DFT results

Within GW (G0W0 from PBE), LiAsF₆ (lithium hexafluoroarsenate) (R3̄) is found to have a calculated minimum direct band gap of 10.68 eV. monoclinic hafnia was studied in HSE06 hybrid DFT, where its calculated minimum direct band gap equals 5.716 eV. Experimentally, it has a smallest direct gap of 5.61 eV (monoclinic, powder, 300 K, diffuse reflectance). InGa₂P₂As (P3m1) (at 4 GPa) was studied in r2SCAN meta-GGA, where its calculated minimum direct band gap equals 0.901 eV. ordered LiBr₀.₇₅Cl₀.₂₅ (Pm3̄m) was studied in GW (G0W0 from PBE), where its calculated minimum direct band gap equals 7.437 eV. ordered Cd₀.₅Zn₀.₅S (P3m1) (uniaxial ε_[11̄00] = +1.5%, ε_⊥ = 0) was studied in GLLB-SC, where its calculated minimum direct band gap equals 2.489 eV. ordered In₀.₃₇₅Ga₀.₆₂₅N (Pm) was studied in r2SCAN meta-GGA, where its calculated minimum direct band gap equals 1.221 eV. Within HSE06 hybrid DFT, NaLiLa2Ti4O12 (P1) is found to have a calculated minimum direct band gap of 3.818 eV. Within HSEsol, ordered Hf₀.₇₅Ti₀.₂₅O₂ (Amm2) is found to have a calculated minimum direct band gap of 4.386 eV. ordered AlP₀.₅As₀.₅ (R3m) (-1.5% uniaxial deformation along [0001]) was studied in GW (G0W0 from PBE), where its calculated minimum direct band gap equals 2.900 eV. LuTaO4 (P-4m2) (at 9 GPa) was studied in GW (G0W0 from PBE) (remark: doubtful), where its calculated minimum direct band gap equals 2.518 eV. Within HSE06@PBE, Sn2S3Se (P3m1) (+1.5% shear strain between [11-20] and [1-100]) is found to have a calculated minimum direct band gap of 1.740 eV. cubic zirconium dioxide (at 2 GPa) was studied in GGA-PBEsol, where its calculated minimum direct band gap equals 3.780 eV. As measured, ZrO2 (monoclinic, P21/c) at ambient pressure has a smallest direct gap of 5.3 eV (electron energy loss spectroscopy). Within HSE06 hybrid DFT, ordered Ga₀.₁₂₅Al₀.₈₇₅P (Pm) (+1% uniaxial deformation along [010]) is found to have a calculated minimum direct band gap of 2.452 eV. Within GGA-PBEsol, ordered In₀.₅Ga₀.₅P₀.₅As₀.₅ (Cm) (+0.75% uniaxial deformation along [010]) is found to have a calculated minimum direct band gap of 0.358 eV. PbCdS₂ (P3m1) was studied in HSE06@PBE, where its calculated minimum direct band gap equals 2.493 eV. Within HSE06@PBE, SiO₂ (silica) (C2) is found to have a calculated minimum direct band gap of 7.473 eV. As measured, SiO2 (P42/mnm) has an optical gap of 8.75 eV (single crystal, 290 K, optical absorption threshold). Within HSE06@PBE, BaSrZr2O6 (Cmcm) (+1.6% biaxial strain in the (001) plane) is found to have a calculated minimum direct band gap of 5.239 eV. Within GGA-PBEsol, Li₂Co₃VO₈ (R3̄m) is found to have a calculated minimum direct band gap of 0.268 eV. Within PBE0@PBE, LaYAl₂O₆ (R32) is found to have a calculated minimum direct band gap of 7.435 eV. YNbO4 (P21/c) (+2.4% uniaxial strain along [001]) was studied in PBE0@PBE, where its calculated minimum direct band gap equals 4.649 eV. As measured, unstrained YNbO4 (C2/c) has an optical gap of 4.3 eV (luminescence excitation spectrum). β-gallium(II) sulfide (P6₃/mmc) (biaxial ε_∥ = -0.75%, (0001) plane) was studied in HSE06@PBE, where its calculated minimum direct band gap equals 2.751 eV. Experimentally, unstrained GaS (P63/mmc) has a smallest direct gap of 2.83 eV (single crystal, 298 K, peak position, possibly excitonic, reflection peak). wurtzite zinc oxide (-0.75% uniaxial deformation along [112̄0]) was studied in GGA-PBEsol, where its calculated minimum direct band gap equals 0.688 eV. Experiment gives unstrained ZnO (P63mc) a band gap of 3.25 eV. NaGe3P3 (Pmc21) (-1% biaxial strain in the (001) plane) was studied in HSE03, where its calculated minimum direct band gap equals 1.980 eV. K₂HgO₂ (I4/mmm) (-0.5% uniaxial deformation along [110]) was studied in WC, where its calculated minimum direct band gap equals 2.232 eV. ordered Ga₀.₁₂₅Sc₀.₇₅In₀.₁₂₅N (C2/m) was studied in DFT-LDA, where its calculated minimum direct band gap equals 0.494 eV. Within HSE06@PBE, ordered W₀.₂₅Mo₀.₇₅S₂ (P6̄m2) (-0.75% uniaxial deformation along [112̄0]) is found to have a calculated minimum direct band gap of 2.300 eV. Within vdW-DF-cx, PbZnSSe (R3m) (fixed CdZnSSe cell) is found to have a calculated minimum direct band gap of 1.352 eV. SrTiO₃ (STO) (Amm2) was studied in GW (G0W0 from PBE), where its calculated minimum direct band gap equals 3.814 eV. Experimentally, SrTiO3 (cubic perovskite) has a smallest direct gap of 3.75 eV (298 K, Gamma-Gamma). HfTiO4 (I41/amd) (on the lattice of HfSiO4) was studied in GGA-PBEsol, where its calculated minimum direct band gap equals 4.005 eV. Within HSE06@PBE, BaSrZrSnO6 (F-43m) (-0.8% biaxial strain in the (001) plane) is found to have a calculated minimum direct band gap of 6.296 eV. Within HSE06@PBE, ordered W₀.₇₅Mo₀.₂₅Se₂ (P6̄m2) (biaxial ε_∥ = +1%, (0001) plane) is found to have a calculated minimum direct band gap of 1.820 eV. Within GGA-PBE, ScAl₃O₆ (R3) (uniaxial ε_[0001] = +3.6%, ε_⊥ = 0) is found to have a calculated minimum direct band gap of 5.318 eV.